First-principles data

MnRuPt6 [Fm-3m] was studied in DFT (PBEsol), where its cell volume per atom equals 15 Å^3/atom.
Within MEAM (force field), monoclinic intermetallic Fe$_{3}$Ni$_{7}$ [C2/m, monoclinic] is found to have a wavenumber of the lowest-lying optical phonon at the Brillouin zone centre (negative if imaginary) of 140.0 cm-1.
Within rVV10, rhombohedral Ge$_{3}$Bi$_{2}$Te$_{6}$ [R3m, rhombohedral] (at 6 GPa) is found to have a cell volume per atom of 28 Å^3/atom. Experiment gives Ge3Bi2Te6 (R3m) at ambient pressure a volume of 28.37 Å³/atom (diffraction).
Within r2SCAN meta-GGA, monoclinic hafnium aluminum carbide (Hf$_{2}$Al$_{2}$C$_{3}$) [C2/m, monoclinic] is found to have an average Al-site bond length (4 nearest neighbors) of 2.067 Å.
Within PBEsol+D3(BJ)-ATM+SOC, tetragonal Sb$_{2}$InSn [P4/mmm, tetragonal] (-3% biaxial strain in the (001) plane) (remark: doubtful: the k-mesh, or the interpolation on it, may be too coarse) is found to have a density of states within about 0.2 eV of the Fermi energy of 0.450 states/eV per atom and a Fermi-surface average of v$_{F}$ of 9.509 10⁵ m/s.
monoclinic tantalum tungsten sulfide (TaW$_{2}$S$_{6}$) [Cm, monoclinic] (+0.8% uniaxial strain along [010]) was studied in DFT-LDA, where its density of states within about 0.2 eV of the Fermi energy equals 0.300 states/eV per atom.
Within DFT-LDA, monoclinic AlGa$_{3}$Te$_{3}$Se [Cm, monoclinic] is found to have a theoretical smallest direct gap of 0.681 eV.
Within PET-OMat-S (machine-learned potential), TaRhAu [I4mm] is found to have a cell volume per atom of 17 Å^3/atom.
hexagonal lanthanum nickel silicide (La$_{2}$NiSi$_{3}$) [P$\bar{6}$2m, hexagonal] was studied in r2SCAN meta-GGA, where its theoretical band gap E$_{g}$ equals 0.0 eV.
titanite-type CaGe$_{2}$O$_{5}$ [C2/c, monoclinic] (at 16 GPa) was studied in r2SCAN meta-GGA, where its length of lattice vector a equals 6.254 Å, its b-axis lattice constant equals 8.611 Å, its length of lattice vector c equals 6.639 Å, its crystallographic density D$_{x}$ equals 5.292 g/cm^3, its mean NN distance equals 1.808 Å and its shortest Ca–neighbor distance in the first coordination shell equals 2.251 Å. When CaGe2O5 (phase not stated) at ambient pressure is measured, the density is 4.86 g/cm³.
Within HSE06+D3, tetragonal Bi$_{3}$S$_{3}$O$_{2}$ [I4/mmm, tetragonal] (at 2 GPa) is found to have a cell volume per atom of 20 Å^3/atom. Measurements on Bi3S3O2 (I4/mmm) at ambient pressure find a volume of 20.31 Å³/atom (diffraction).
trigonal tin manganese fluoride (SnMn$_{2}$F$_{6}$) [P$\bar{3}$1m, trigonal] was studied in PBEsol+U, where its net magnetization equals 1.1 μB per atom.
monoclinic Cu$_{2}$B$_{2}$S$_{3}$Se [Pc, monoclinic] was studied in r2SCAN meta-GGA, where its length of lattice vector a equals 5.785 Å, its b-axis lattice constant equals 7.167 Å, its length of lattice vector c equals 5.855 Å, its crystallographic density D$_{x}$ equals 4.567 g/cm^3, its mean NN distance equals 2.034 Å and its conventional unit cell angle β equals 104.0 °.
monoclinic silver bismuth selenide (Ag$_{3}$BiSe$_{4}$) [Pc, monoclinic] was studied in r2SCAN meta-GGA, where its E$_{f}$ equals -0.1 eV per atom.
orthorhombic tridymite (SiO$_{2}$) [C222$_{1}$, orthorhombic] (+2% uniaxial strain along [100], other dimensions held) was studied in r2SCAN meta-GGA (remark: doubtful), where its hole effective mass (harmonic mean over directions) equals 2.290 mₑ.
orthorhombic intermetallic Co$_{5}$Ni$_{3}$Pt$_{2}$ [Amm2, orthorhombic] was studied in r2SCAN meta-GGA, where its net magnetization equals 1.2 μB per atom.
Within HSE06 hybrid DFT, rhombohedral Mg$_{2}$Hg$_{2}$S$_{3}$Se [R3m, rhombohedral] is found to have an optical absorption threshold at 10 per micron of 2.916 eV, a reflectance at 589 nm of 18.46 %, a real refractive index (589 nm) of 2.451, an extinction coefficient κ (λ = 589 nm) of 0.338, a real refractive index (193 nm) of 2.445 and an extinction coefficient κ (λ = 193 nm) of 0.950.
orthorhombic intermetallic Ag$_{2}$Sn [Cmcm, orthorhombic] (on the lattice of Ag2Al) was studied in r2SCAN meta-GGA, where its bulk modulus B$_{0}$ equals 196 GPa.
monoclinic benzene (C$_{6}$H$_{6}$) (at 0.5 GPa) was studied in r2SCAN+D3(BJ), where its wavenumber of the lowest-lying optical phonon at the Brillouin zone centre (negative if imaginary) equals 45.44 cm-1.
orthorhombic strontium nickel fluoride (Sr$_{2}$NiF$_{6}$) [Cmce, orthorhombic] was studied in DFT (PBEsol), where its cell volume per atom equals 15 Å^3/atom.
hexagonal diamond Si [P63/mmc] (+1.5% shear strain between [0001] and [1-100]) was studied in MS0, where its theoretical smallest direct gap equals 1.858 eV. Experimentally, unstrained Si (diamond, Fd-3m) has a smallest direct gap of 3.35 eV (0 K, at zone centre).
Within PET-OMat-S (machine-learned potential), monoclinic barium strontium calcium telluride (Ba$_{2}$SrCaTe$_{4}$) [P2/m, monoclinic] is found to have a cell volume per atom of 40 Å^3/atom.
tetragonal tantalum niobium sulfide (TaNbS$_{8}$) [P422, tetragonal] was studied in PET-OMat-S (machine-learned potential), where its G$_{VRH}$ equals 51.69 GPa, its aggregate Young's modulus Y (VRH) equals 121.8 GPa, its c$_{11}$ equals 152.0 GPa, its c$_{12}$ equals 25.66 GPa, its c$_{13}$ equals 17.65 GPa and its c$_{33}$ equals 142.7 GPa.
Within DFT (PBEsol), cubic rubidium molybdenum sulfide (Rb$_{4}$MoS$_{4}$) [P$\bar{4}$3m, cubic] (remark: without LO-TO splitting) is found to have a maximum zone-center phonon frequency (no LO-TO splitting) of 367 cm-1.
tetragonal intermetallic CuAuAgIn [I$\bar{4}$m2, tetragonal] (at 6 GPa) was studied in DFT-LDA, where its theoretical band gap E$_{g}$ equals 0.0 eV.
Within GW (G0W0@r2SCAN), monoclinic Mg$_{2}$Cd$_{8}$S$_{6}$TeSe$_{3}$ [Pm, monoclinic] (at 2 GPa) is found to have a theoretical band gap E$_{g}$ of 2.1 eV.
Within DFT (PBEsol), alpha-CdSO₄ is found to have a cell volume per atom of 12 Å^3/atom. Experimentally, CdSO4 (Pmn21) has a volume of 12.12 Å³/atom (diffraction).
Ba2PtNiS6 [Fm-3m] (at 1 GPa) was studied in LAK, where its density of states within about 0.2 eV of the Fermi energy equals 1.034 states/eV per atom.
Within HISS, orthorhombic intermetallic MnRhNiAl [Pmmm, orthorhombic] (remark: doubtful: it relaxed to a cell whose proportions differ from the given one's by over 8%) is found to have a density of states within about 0.2 eV of the Fermi energy of 0.201 states/eV per atom, a spin polarization near the Fermi level of 47.92 % and a maximum local spin moment of 4.207 μB.
Within PBE0, Cd5BeSSe5 [P3m1] is found to have a theoretical band gap E$_{g}$ of 2.3 eV.
Ga4Al3InAs6Sb2 [Cm] (+2.4% uniaxial strain along [100], other dimensions held) was studied in r2SCAN meta-GGA, where its conduction-band effective mass equals 0.06 mₑ.
Within BLYP, TaCoNiGa [F-43m] is found to have a cell volume per atom of 14 Å^3/atom.